A vanadium-for-titanium substitution in ordered Hf0.75Ti0.25N (space group #221) (1-in-4 replacement) was studied in LAK, where its density of states within about 0.4 eV of the Fermi level equals 0.383 states/eV per atom.

Within LDA, ordered CrCl1.5Br1.5 (space group #146) is found to have a net moment of 0.75 μB/atom.

Within r2SCAN, Pd2PtNi3Ge2Si (space group Pm) (remark: doubtful: it includes the strain energy of another functional's geometry) is found to have an energy of formation of -0.45 eV/atom.

a RbSO2F(001) slab (space group #11) (6.8 Å thick film) was studied in PBE+D3(BJ), where its electron affinity equals 1.85 eV.

Within vdW-DF-cx, a neutral tin interstitial in ordered Ge0.875Sn0.125 (space group #156) (32-atom supercell, Ge-rich conditions) (remark: doubtful: it includes the strain energy of another functional's geometry) is found to have a defect formation energy of 1.71 eV.

Within PBE, ordered Ba0.5Sr0.5HfO3 (space group #121) is found to have a mean electron mass of 0.63 m_e.

A (0001)-oriented film of Ru (~13 Å thick) was studied in PBE, where its calculated band gap equals 0.00 eV.

The (111) surface of AcH2 (space group Fm-3m) (10.1 Å film) was studied in r2SCAN, where its density of states within about 0.2 eV of the Fermi level equals 0.195 states/eV per atom.

Within PBE, a TiSi(100) slab (space group #65) (5.5 Å thick film) is found to have a work function of 3.92 eV.

Within PBEsol, Al substituting for Cd (site 2 of 3) in Cd3Zn3S4Se2 (space group P3m1) (1 in 9) (remark: doubtful) is found to have a net spin moment of the cell of 0.301 μB and a largest spin moment on one atom of 0.009 μB.

Within PBEsol, CuZn4Ca (space group #65) is found to have a density of 6.196 g/cm³, a mean distance to the nearest neighbour of 2.620 Å, a lattice constant a of 5.265 Å, a lattice constant b of 8.956 Å, a lattice constant c of 4.150 Å and a mean distance from Cu to its 6 nearest neighbours of 2.543 Å.

Sb substituting for Zr in Zr3Ge3N8 (space group R3) (1 in 6) was studied in PBEsol (remark: doubtful: the moment doesn't fit the electron count, so bands are partly filled on this k-mesh), where its net spin moment of the cell equals 0.776 μB and its largest spin moment on one atom equals 0.126 μB.

a Li4PH(001) slab (space group #88) (15.1 Å thick film) was studied in HSE06@PBE, where its calculated band gap equals 2.05 eV.

A nanosheet of 2H-TaS2 (2-layer slab) was studied in LDA, where its work function equals 6.19 eV. When TaS2 (P63/mmc) is measured, the work function is 5.6 eV.

An indium-for-silicon substitution in C54-TiSi2 (doped at 1 in 24, biaxially strained by +2.4% in the (001) plane) was studied in PBE, where its density of states within about 0.4 eV of the Fermi level equals 0.400 states/eV per atom.

C substituting for N (next to 1 Al and 5 Sc) in Sc3AlN4 (space group Cmmm) (1 in 16) was studied in PBE (remark: doubtful: it includes the strain energy of another functional's geometry), where its substitution energy equals 3.82 eV.